crystal  space group  method  remark  bulk modulus B0 [GPa]  experiment
orthorhombic OsB2  -  r²SCAN+D4  -  330  bulk modulus 343 GPa (equation of state)
B2 TiCo  -  PBE+D3  -  178  bulk modulus 154 GPa
Tl2SeO4  Pnma  r²SCAN0  it relaxed far from the starting structure  21  -
CrAs  Pnma  PBE  -  90  -
Sr(NO3)2  Pa-3, #205  r²SCAN+D3  -  39  bulk modulus 33.7 GPa (at 293 K)
otavite (CdCO3)  R-3c  r²SCAN0  -  112  bulk modulus 97 GPa
rock-salt CsF  Fm-3m  r²SCAN+D3  -  27  bulk modulus 23.5 GPa (NaCl structure, 298 K, adiabatic)
sillenite-type Bi12TiO20  -  LDA  -  69  -
alpha-Zr  P6_3/mmc, #194  r²SCAN+D4  -  96  bulk modulus 93.1 GPa (298 K, ultrasonic sound velocities)
C15 NbCr2  Fd-3m, #227  BEEF-vdW  -  225  bulk modulus 229.4 GPa (experiment quoted from Chu et al. 1995)
LiN3  C2/m  PBEsol, Reuss's bound, as under hydrostatic pressure  -  31  bulk modulus 19.1 GPa (equation of state)
chalcopyrite CdGeAs2  -  AM05  -  58  bulk modulus 69.7 GPa
Mg7Si4O14(OH)2  C2, #5  optB86b-vdW  -  139  Mg1.75SiH0.5O4 (alloy, wadsleyite, Imma): bulk modulus 153 GPa (single crystal, hydrous; K0' fixed at 4, single-crystal X-ray diffraction)
rock-salt CrN  -  PBE+U  -  240  bulk modulus 257 GPa (powder, 300 K, synchrotron X-ray diffraction in a large-volume press)
SmAlO3  Pnma, #62  PBE0  -  198  bulk modulus 198 GPa (perovskite, isotropic aggregate)
hcp Sc  -  AM05  -  56  bulk modulus 56.7 GPa (α, hcp, 300 K)
Au  Fm-3m  HSEsol  -  172  bulk modulus 173 GPa (fcc)
åkermanite (Ca2MgSi2O7)  -  revPBE  -  76  bulk modulus 93.5 GPa (powder, synchrotron X-ray diffraction)
wurtzite ZnO  P63mc  revTPSS  -  140  bulk modulus 144 GPa (wurtzite, Voigt average from measured single-crystal stiffnesses)
α-MoSi2  I4/mmm, #139  vdW-DF3-opt2  -  207  bulk modulus 191.8 GPa (tetragonal, sample density 5.991 g/cm3, about 96% dense)
chalcopyrite ZnGeAs2  -  AM05  -  66  -
wurtzite GaN  P63mc  OFR2  -  187  bulk modulus 195 GPa (wurtzite)
A15 Mo3Si  Pm-3n  vdW-DF3-opt2  -  258  -
cubic Hf3N4  I-43d, #220  PBEsol  -  252  bulk modulus 227 GPa (powder, compression measurements)